compound; symmetry; system; theory; remark; result; observed
Ge8 Si3 Sn1; Pm, No. 6; -; HSE06 hybrid DFT; -; "calculated maximum gap around the Fermi energy 0.700 eV; calculated HOMO-LUMO gap 0.700 eV"; -
Gd2 Ge2 O7; C2/m, No. 12; N_O (site 3 of 3), 1/21 substitution; r2SCAN meta-GGA; -; "calculated maximum gap around the Fermi energy 1.988 eV; calculated HOMO-LUMO gap 1.857 eV"; -
RbCO2; Pbam; -; r2SCAN meta-GGA; -; "calculated maximum gap around the Fermi energy 3.414 eV; calculated HOMO-LUMO gap 3.414 eV"; -
ordered In0.25Ga0.75Te; P6_3mc, No. 186; Al_Ga (site 3 of 3), 1/18 substitution; DD-r2SCANH; -; "calculated maximum gap around the Fermi energy 1.089 eV; calculated HOMO-LUMO gap 1.089 eV"; -
ZnO; F-43m; Pt substituting for Zn, 1 in 16; DSH; doubtful: the moment doesn't fit the electron count, so bands are partly filled on this k-mesh; "calculated maximum gap around the Fermi energy 1.970 eV; calculated HOMO-LUMO gap 0.000 eV; net spin magnetisation per cell 2.25 Bohr magnetons; highest spin moment of any atom 1.401 Bohr magnetons"; undoped ZnO (zinc blende, F-43m): band gap 3.27 eV
Sc2ZnVO6; P1; neutral Sc vacancy (site 1 of 2), 30-atom cell; r2SCAN meta-GGA; -; "calculated maximum gap around the Fermi energy 2.385 eV; calculated HOMO-LUMO gap 2.385 eV"; -
Ga11 Ge1 S6 Se6; P3, No. 143; middle dopant–dopant configuration; GW (G₀W₀@r2SCAN); -; "calculated maximum gap around the Fermi energy 1.831 eV; calculated HOMO-LUMO gap 1.831 eV"; -
CdI2-type SiS2; -; Ge_Si, 1/9 substitution; HSEsol; -; "calculated maximum gap around the Fermi energy 1.938 eV; calculated HOMO-LUMO gap 1.938 eV"; -
ordered Cd0.75Zn0.25Se; P-43m, No. 215; Al_Zn, 1/4 substitution; rMS-RPBEl; -; "calculated maximum gap around the Fermi energy 1.007 eV; calculated HOMO-LUMO gap 0.000 eV"; -
metacinnabar (HgS); -; Zn_Hg, 12.5% Zn doping; HSE06 hybrid DFT; doubtful: differences from other cells or methods may come from unequal k-meshes, smearings or other settings; "calculated maximum gap around the Fermi energy 0.675 eV; calculated HOMO-LUMO gap 0.675 eV"; HgS (F-43m): optical gap 0.54 eV (film, absorption edge from transmission and reflection)
ordered Cd0.75Zn0.25Se0.25Te0.75; Pm, No. 6; neutral Vac_Cd (next to 1 Se and 3 Te), supercell of 32 atoms; HSE06 hybrid DFT; -; "calculated maximum gap around the Fermi energy 1.472 eV; calculated HOMO-LUMO gap 0.000 eV"; -
H1 Na1 Se1 Zn1; R-3m, No. 166; -; DFT (PBEsol); -; "calculated maximum gap around the Fermi energy 2.047 eV; calculated HOMO-LUMO gap 2.047 eV"; -
Pb7 S3 Se1 Te3; Cm, No. 8; Au_Pb (site 4 of 7), 1/21 substitution; HSE06 hybrid DFT; -; "calculated maximum gap around the Fermi energy 0.559 eV; calculated HOMO-LUMO gap 0.000 eV"; -
Bi1 Cs4 Cu2 Sb1; Amm2, No. 38; neutral Sb_Bi, supercell of 32 atoms; HSE06 hybrid DFT; -; "calculated maximum gap around the Fermi energy 1.607 eV; calculated HOMO-LUMO gap 1.607 eV"; -
Pt1 S8 Sn3; R-3m, No. 166; neutral S_Sn, supercell of 24 atoms; r2SCAN50; -; "calculated maximum gap around the Fermi energy 3.420 eV; calculated HOMO-LUMO gap 3.420 eV"; -
Au1 Cl3 Fr4; Cmmm, No. 65; neutral Au_i, supercell of 32 atoms; HSE06 hybrid DFT; -; "calculated maximum gap around the Fermi energy 1.633 eV; calculated HOMO-LUMO gap 0.935 eV; net spin magnetisation per cell 1 Bohr magnetons; highest spin moment of any atom 0.137 Bohr magnetons"; -